r2SCAN predicts that Cs2O3Te (space group P321) has a computed bandgap energy of 3.90 eV.
In experiments on In0.5Ga0.5N (alloy, wurtzite, P63mc), the band gap is 1.75 eV (film, 295 K, optical absorption). HSE06 gives InGaN2 (space group P3m1) (-3% uniaxial strain along [0001]) a computed bandgap energy of 1.64 eV.